First-principles data

formula & space group & system & observed & method & remark & result \\
\hline
Ba$_2$ZnAu & P3m1, No. 156 & - & - & DFT-LDA & doubtful: it includes the strain energy of another functional's geometry & formation energy per atom -0.2 eV per atom \\
chalcopyrite ZnSnAs2 & I-42d & -1% biaxial strain in the (001) plane & unstrained ZnSnAs2 (I-42d): volume 25.04 Å³/atom (diffraction) & optPBE-vdW & - & mean atomic volume 26 A^3/atom \\
TaMo$_7$ & P4/mmm, No. 123 & - & - & MACE-MPA-0 (machine-learned potential) & - & mean atomic volume 16 A^3/atom \\
CdLu$_2$SiO$_6$ & R-3, No. 148 & - & - & AM05 & - & effective mass of electrons 0.38 mₑ \\
LaNiCu2 & R3m & - & - & WC & - & mean atomic volume 17 A^3/atom \\
Y$_3$AgO$_6$ & P2/m, No. 10 & - & - & MACE-MPA-0 (machine-learned potential) & without LO-TO splitting & top zone-centre optical mode 614 cm-1 \\
CuPt & P4/mmm & - & - & DFT (PBEsol) & - & density of states within about 0.2 eV of the Fermi energy 1.055 states/eV per atom; ⟨v$_F$⟩ 3.670 10⁵ m/s \\
Ge$_3$Sn$_3$S$_2$Se$_4$ & P-3m1, No. 164 & - & - & r2SCAN meta-GGA & - & formation energy per atom -0.3 eV per atom \\